DFT results

Crystal	Symmetry	Case	Method	Volume [Å³/atom]	experiment
ordered TaSi0.5Ge0.5	Pmm2	ε_[010] = +0.5%, uniaxial	DFT (PBEsol)	16	-
TaMo2N3	P-6m2	-	PET-MAD-S 1.6 (machine-learned potential)	10	-
AgCu3As4S4	Pm	-1% biaxial strain parallel to (001)	PET-OMat-S (machine-learned potential)	20	-
orthorhombic TiNiSi	Pnma	-	DFT (PBEsol)	13	volume = 13.19 Å³/atom (diffraction)